Calculated properties

rhombohedral ordered SnS1.75Se0.25 in R3m, neutral vacant S site (site 3 of 3), supercell of 24 atoms by hybrid DFT (HSE06) → calculated widest DOS gap near the Fermi level E_F 0.760 eV, calculated energy gap between occupied and unoccupied states 0.760 eV
CdZnSe2 in P3m1, (11-20) surface, 6.2 Å film by PET-OMat-S (machine-learned potential) → surface energy σ 0.23 J/m^2
Cd2Al5 in I4/mmm, Ag substituting for Cd, 1 in 10 by DFT-LDA (remark: doubtful: it includes the strain energy of another functional's geometry) → substitution energy E_sub -0.34 eV
Mo3Te5Se, sheet by SCAN (remark: doubtful: it includes the strain energy of another functional's geometry) → ΔE_mix vs. isostructural 2D MoTe2 and 2D MoSe2 6.614 meV atom⁻¹
A15 Mo3Pt in Pm-3n by DFT (PBEsol) → ΔE_f -0.14 eV per atom
4H-SnS2 in P63mc, sheet, 4 layers by DFT-LDA (remark: doubtful) → IP 6.79 eV [observed: SnS2 (P-3m1): ionisation energy 6.54 eV]
orthorhombic Ta5NbN6 in Pmm2, neutral vacant N site (site 3 of 4), supercell of 24 atoms by rev-vdW-DF2 → electronic density of states near the Fermi level (within about 0.4 eV) 0.257 states/eV per atom
tetragonal Cs6BiSb in P4/mmm by LAK → mixing enthalpy with respect to Fm-3m Cs3Sb and Fm-3m Cs3Bi 1.152 meV atom⁻¹
rhombohedral InScZnO4 in R3m, (11-20) slab, 8.5 Å slab by DFT (PBEsol) → mean distance to the closest neighbouring atom 1.986 Å, z_max − z_min of the slab's atomic positions 6.975 Å, minimum interatomic distance 1.881 Å
cubic Li3Sc in Pm-3m by DFT (PBE) → K_0 22 GPa
zinc-blende BeSe in F-43m by DFT-LDA → volume per atom 16.5 Å3/atom
LiBaBi in P-6m2, (11-20) surface, 9.7 Å film by DFT (r2SCAN) (remark: doubtful: it includes the strain energy of another functional's geometry) → surface energy σ 0.64 J/m^2
trigonal MgCdSSe in P3m1 by DFT (r2SCAN) → volume per atom 25.8 Å3/atom
B2 MgLi, (110) slab, 9.7 Å slab by DFT (PBEsol) → electronic density of states near the Fermi level (within about 0.2 eV) 0.504 states/eV per atom
HfZrO4 in P21/c, (001) surface, 10.8 Å film by DFT (PBE) → surface energy σ 1.29 J/m^2
rock-salt ZnO in Fm-3m, (110) slab, 13.8 Å slab by PBE+D3 → electron work function 5.20 eV [observed: ZnO (phase not stated): work function 4.4 eV (powder, before Cs deposition)]
ε-FeSi-type NiSi, (001) slab, 6.7 Å slab by DFT (PBEsol) → calculated bandgap energy 0.00 eV [observed: bulk NiSi (Pnma): band gap 0 eV (a metal, no gap)]
monoclinic ordered In0.4Ga0.6As in C2 by TPSS (remark: doubtful: it includes the strain energy of another functional's geometry) → ΔE_f -0.27 eV per atom
Cr3Co3Ir2 in P-6m2, Mo substituting for Co, 1 in 9 by DFT (r2SCAN) (remark: doubtful: the average over energy may be far from the value at the Fermi level itself, and can even change the other way) → electronic density of states near the Fermi level (within about 0.4 eV) 1.065 states/eV per atom
orthorhombic Hf3Nb5C7N in Amm2 by DFT (r2SCAN) (remark: doubtful: the cell and its end members may not have kept one structure) → mixing enthalpy with respect to Amm2 Hf3Nb5N8 and Amm2 Hf3Nb5C8 -31.54 meV atom⁻¹
orthorhombic Cu2CoO3 in Pmmn, (100) slab, 7.6 Å slab by DFT (PBE) (remark: not the ground state) → electron work function 5.21 eV
trigonal NbMoCN in P3m1, (11-20) slab, 8.8 Å slab by DFT (r2SCAN) → electron work function 3.75 eV
tetragonal Fe4RhCo3 in P4/mmm, neutral vacant Co site (site 3 of 3), supercell of 32 atoms by DFT (PBEsol) → average outward displacement of the defect's nearest neighbors -0.071 Å, max. displacement of host atoms 0.071 Å
hexagonal Y4SbAsS3 in P-6m2 by DFT (PBEsol) → volume per atom 25.3 Å3/atom